First-principles data

[DFT (PBEsol)] Li2PtGa in No. 216: formation energy = -0.63 eV per atom
[PET-OMat-S (machine-learned potential)] ZrN in P63/mmc, started as P63/mmc: volume = 12.1 Å³ per atom; vs measured: ZrN (Fm-3m): volume 11.99 Å³/atom (diffraction)